First-principles data

Sn₃GeO₈ (Pmmm, #47), Sb_{Sn} (site 3 of 3), 1 in 6 by DFT-PBEsol → lattice constant a 3.160 Å, lattice constant b 6.677 Å, lattice constant c 6.695 Å, mean distance from the doped site to its 6 nearest neighbours 2.040 Å, change in volume per atom 1.826 %
scandium indium nitride ScIn₃N₄ (Pm, #6), C_{N} (site 3 of 4), 12.5% C by DFT (r2SCAN) → lattice constant a 5.722 Å, lattice constant b 3.534 Å, lattice constant c 6.146 Å, change in volume per atom 1.223 %
intermetallic Mo₆CoIr (Pm-3, #200) by DFT-PBE → lattice constant a 4.944 Å, density 11.36 g/cm³, mean distance to the nearest neighbour 2.517 Å, mean distance from Mo to its 14 nearest neighbours 2.873 Å
RbKCl2 (P4/mmm) by DFT-PBE → lattice constant a 4.635 Å, lattice constant c 6.554 Å, density 2.305 g/cm³, mean distance to the nearest neighbour 3.277 Å, shortest distance between two atoms 3.277 Å [experiment: K0.5Rb0.5Cl (alloy, rock salt, Fm-3m): density = 2.434 g/cm³ (300 K, X-ray density)]
CuPt-ordered GaInAs2 (R3m) by DFT (r2SCAN) → lattice constant a 4.165 Å, lattice constant c 20.47 Å
W₂Ta₂S₃Te₃Se₂ (P3m1, #156), Bi_{Ta} (6-fold site), 25% Bi by rVV10 → lattice constant a 3.461 Å, lattice constant c 27.21 Å, mean distance from the doped site to its 6 nearest neighbours 3.142 Å, change in volume per atom 2.938 %
magnesium zinc oxide Mg₃ZnO₄ (Pmm2, #25), Li_{Mg} (site 3 of 3), under +0.75% of biaxial strain in the (010) plane ({0001} on the underlying hexagonal axes), 16.7% Li by DFT-PBEsol → lattice constant a 3.518 Å, lattice constant b 4.138 Å, lattice constant c 6.070 Å, mean distance from the doped site to its 5 nearest neighbours 2.086 Å, change in volume per atom -1.657 %
CuPt-ordered InGaP₂, Zn_{In}, 1 in 7 by DFT-PBE → lattice constant a 4.014 Å, lattice constant c 19.89 Å, mean distance from the doped site to its 4 nearest neighbours 2.373 Å, change in volume per atom -2.148 %
titanium vanadium oxide Ti₃VO₈ (C2/m, #12) by DFT-PBEsol → lattice constant a 9.152 Å, lattice constant b 5.824 Å, lattice constant c 4.575 Å
HfZr2TiN4 (R3m), O substituting for N (next to 3 Hf and 3 Ti), 1 in 16 by DFT-PBE → lattice constant a 3.193 Å, lattice constant c 31.13 Å, mean distance from the doped site to its 6 nearest neighbours 2.317 Å, change in volume per atom 0.299 %
cadmium mercury telluride CdHgTe₂ (R3m, #160), Cl_{Te} (next to 3 Cd and 1 Hg), 1 in 14 by DFT-PBE → lattice constant a 4.702 Å, lattice constant c 23.27 Å, mean distance from the doped site to its 4 nearest neighbours 3.122 Å, change in volume per atom 1.014 %
ZnCr2O4 (I41/amd) by DFT-PBE → lattice constant a 5.967 Å, lattice constant c 8.303 Å [experiment: a = 5.888, c = 8.309 Å (5.4 K, synchrotron X-ray powder diffraction)]
Li2FeNiO4 (I-4m2) by DFT-PBEsol → lattice constant a 4.006 Å, lattice constant c 8.122 Å
gold iodide AuI (P4₂/ncm, #138), Te_{I}, under +3% of biaxial strain in the (001) plane, 6.25% Te by PBE+D3(BJ) → lattice constant a 4.398 Å, lattice constant c 13.38 Å, mean distance from the doped site to its 2 nearest neighbours 2.572 Å, change in volume per atom -0.694 %
tungsten rhenium oxide WReO₆ (Fm-3m, #225) by DFT (r2SCAN) → lattice constant a 7.572 Å
A15 Nb₃Al by DFT (r2SCAN) → lattice constant a 5.180 Å, density 7.305 g/cm³, mean distance to the nearest neighbour 2.666 Å, mean distance from Al to its 12 nearest neighbours 2.896 Å [experiment: a = 5.187 Å (Cr3Si type), density = 7.2 g/cm³]